Simulation summary

CoNa3O3 [P-1]
functional: r2SCAN+U
volume: 13.6 Å³ per atom
expt.: volume = 13.78 Å³/atom (diffraction)

rock-salt CdS
functional: r2SCAN
volume: 20.3 Å³ per atom
expt.: CdS (F-43m): volume = 24.81 Å³/atom (diffraction)

Cr2GaKO8 [C2/m]
functional: r2SCAN
volume: 14.8 Å³ per atom

Al3Ba5F19 [I4/m]
functional: r2SCAN
volume: 14.7 Å³ per atom

In2GeS4 [Pnma]
functional: r2SCAN
volume: 22.7 Å³ per atom

BiZnSr2N [P2_1/m]
functional: r2SCAN+rVV10
volume: 25.4 Å³ per atom

ordered Zr0.5Ti0.5S2 [P2/m]
functional: r2SCAN+rVV10
volume: 21.1 Å³ per atom

TiNi2O4 [Fd-3m]
functional: r2SCAN+U
volume: 10.4 Å³ per atom

InSiS3 [P-31m]
functional: r2SCAN+rVV10
volume: 21.9 Å³ per atom

TaLi4N3 [Ibca]
functional: r2SCAN
volume: 10.4 Å³ per atom
expt.: volume = 10.57 Å³/atom (diffraction)

Os2La3O10 [C2/m]
functional: r2SCAN
volume: 13.2 Å³ per atom
expt.: volume = 13.17 Å³/atom (diffraction)

Co3(C2O4)(SeO3)2 [C2/m]
functional: r2SCAN+U
volume: 12.3 Å³ per atom